Calculated properties

* TaMo2N3 (P-6m2): DFT (LDA) average volume per atom 9.9 Å³/atom
* NiNaCs₂F₆ (Fm3̄m, #225): DFT (PBE) density of states within about 0.2 eV of the Fermi energy 0.506 states/eV per atom, spin polarization near E_F 99.99 %, largest on-site spin moment 0.796 Bohr magnetons
* siderite (iron carbonate), +0.8% biaxial strain parallel to (0001): DFT (PBE) total magnetic moment per atom 0.80 μ_B/atom
* hexagonal sodium antimonide (P6₃/mmc, #194), +2.4% biaxial strain parallel to (112̄0): HSE06@PBE calculated E_gap 0.87 eV [expt.: Na3Sb (hexagonal, P63/mmc): band gap 1.1 eV (n-type photocathode)]
* cubic perovskite VPbO₃: DFT (PBEsol) density of states within about 0.2 eV of the Fermi energy 0.381 states/eV per atom, spin polarization near E_F 18.56 %, largest on-site spin moment 0.310 Bohr magnetons
* Zr₂HfN₃ (P3̄m1, #164): DFT (r2SCAN) (remark: doubtful: it includes the strain energy of another functional's geometry) formation enthalpy -1.99 eV atom⁻¹
* InGaTe2 (R3m): HSEsol calculated E_gap 0.52 eV
* MoTa₂C₃ (C2/m, #12), ε_[001] = +0.75%, uniaxial: PET-OMat-S (machine-learned potential) elastic strain energy 0.841 meV/atom, applied uniaxial stress (σ > 0 for tension) 3.263 GPa
* WZr₂SnTe₈ (P3m1, #156): optB88-vdW formation enthalpy -0.40 eV atom⁻¹
* α-germanium telluride (R3m, #160): rev-vdW-DF2 formation enthalpy -0.11 eV atom⁻¹ [expt.: formation enthalpy -7.8 kcal/mol (298 K)]
* HgCd₃STe₃ (Pm, #6): DFT (PBEsol) length of lattice vector a 7.320 Å, b 4.467 Å, c-axis lattice parameter 7.729 Å, D_calc 6.260 g/cm3, average nearest-neighbour interatomic distance 2.663 Å, conventional unit cell angle β 90.17 degrees
* MoWTe₄, two-dimensional crystal: MS2 ionization energy 4.94 eV
* GaIn₃Se₄, two-dimensional crystal, biaxial in-plane strain ε = +2%: DFT (PBE) (remark: doubtful) E_vac − E_CBM 4.47 eV
* calcium titanate (Pm3̄m, #221), keeping the CaZrO₃ lattice: DFT (r2SCAN) (remark: doubtful) effective mass of electrons 0.71 m_e
* In2Al3NAs4 (R3m): DFT (PBEsol) average volume per atom 22.2 Å³/atom
* boron nitride (P6̄m2, #187): GFN1-xTB (tight binding) average volume per atom 9.3 Å³/atom [expt.: BN (F-43m): volume 5.91 Å³/atom (diffraction)]